Formula  Space group  System  Method  Remark  Result  experimental value
ZrGeSi4O12  C222  -  DFT-PBE  doubtful: it includes the strain energy of another functional's geometry  ΔHf -2.5 eV atom⁻¹  -
HfO2  P42/nmc  F substituting for O, 25% F  DFT-PBEsol  doubtful  net spin magnetization integrated over the cell 0.000 Bohr magnetons; largest single-site spin moment (m_max) 0.000 Bohr magnetons  -
IrCoSi2  P21  -  DFT-PBEsol  doubtful: it includes the strain energy of another functional's geometry  ΔHf -0.6 eV atom⁻¹  -
γ-MoC  P-6m2  -  DFT-PBEsol  -  calculated VBM–CBM gap 0.0 eV  MoC (NaCl type, Fm-3m): band gap 0 eV (a metal, no gap)
indium(II) selenide(010) slab  Pnnm  5.5 Å film  DFT-PBEsol  -  electron work function 4.6 eV  InSe (R3m): work function 4.5 eV ((001) face, XPS secondary-electron cutoff)
Ti2Tl2AsPSe10  Cm  2D slab, 2 layers  r2SCAN+rVV10  -  calculated VBM–CBM gap 1.0 eV  -
SiGe2N4(010) slab  P2_1/m  7.6 Å film  WC  doubtful: it includes the strain energy of another functional's geometry  surface energy σ 2.3 J m⁻²  -
CrB-type NiZr  -  -  MACE-MPA-0 (machine-learned potential)  -  ΔHf -0.5 eV atom⁻¹  formation enthalpy -101 kJ/mol, or -0.5234 eV/atom (298 K, direct synthesis calorimetry)
ScGe2SbTe5  P3m1  neutral Sb vacancy, 36-atom cell, from the pure elements  DFT-PBE  doubtful: it includes the strain energy of another functional's geometry  E_form 1.3 eV  -
ordered AlP0.25Sb0.75  Amm2  -  PET-OMAD-S (machine-learned potential)  -  arithmetic mean of the Voigt and Reuss shear moduli 28.59 GPa; Young's modulus (Voigt–Reuss–Hill average) 73.47 GPa; νH 0.285; HV (empirical estimate) 4.317 GPa; isotropic aggregate VP 4.925 km s⁻¹; shear sound speed (polycrystalline) 2.701 km s⁻¹  -
ditantalum pentoxide(010) slab  Cmmm  13.1 Å film  DFT-PBE  -  ionization energy 5.6 eV  -
Nb2ZrCN2  C2/m  Hf incorporated on the Zr sublattice, 1 in 5  DFT-r2SCAN  -  unit cell dimension a 5.529 angstrom; lattice constant b 9.488 angstrom; length of lattice vector c 3.197 angstrom; avg. dopant–NN distance (6 neighbors) 2.240 angstrom; volumetric strain based on volume per atom -0.292 %  -
AuCuAl4  I422  (100) surface, 6.1 Å film  PET-OMat-S (machine-learned potential)  -  surface energy σ 1.0 J m⁻²  -
GeSi7  Cmm2  (010) surface, 14.2 Å film, hydrogen-capped  DFT-PBE  -  ionization energy 4.4 eV  -
Co2Zr  Fd-3m  Ni incorporated on the Co sublattice, 1 in 16  DFT-PBEsol  -  D(E) averaged from about 0.4 eV below to about 0.4 eV above EF 1.212 states/eV per atom; spin polarisation in the vicinity of the Fermi level -7.04 %; largest single-site spin moment (m_max) 0.176 Bohr magnetons  -
RuTiGe(001) slab  P4/nmm  12.1 Å film  DFT-PBEsol  -  D(E) averaged from about 0.2 eV below to about 0.2 eV above EF 0.472 states/eV per atom  -
PtNiGeSi  P21/m  (010) surface, 7.2 Å film  DFT-r2SCAN  -  electron work function 4.8 eV  -
ordered Hg0.4Zn0.6S  -  (11-20) slab, about 8 Å thick (on the ordered crystal's own axes), with Te for the outermost S  DFT-PBEsol  -  CBM depth below vacuum 4.0 eV  -
Ga3Al3AsSb5  P1  Ge substituting for Sb (site 3 of 5), 1 in 10  DFT (LDA)  doubtful  energy of substitution 0.6 eV  -
NaLi3H4  Pm-3m  -  PET-MAD-S 1.6+D3(BJ) (machine-learned potential)  -  highest Γ-point phonon frequency of the simulation cell 1179 cm-1; mixing energy relative to NaH and LiH in the Fm-3m structure 59.84 meV atom⁻¹  -
ordered Si0.5Sn0.5  P6_3mc  -  MS2  doubtful: it includes the strain energy of another functional's geometry  ΔHf 0.2 eV atom⁻¹  -
AlBNP(11-20) slab  P3m1  6.3 Å film  rev-vdW-DF2  -  ionization energy 5.6 eV  -
SnMg4Si3N8  P3m1  -  DFT-PBEsol  -  calculated VBM–CBM gap 0.7 eV  -
In2Al3BN6  P1  -  DFT-PBEsol  -  average volume per atom 11 Å3/atom  -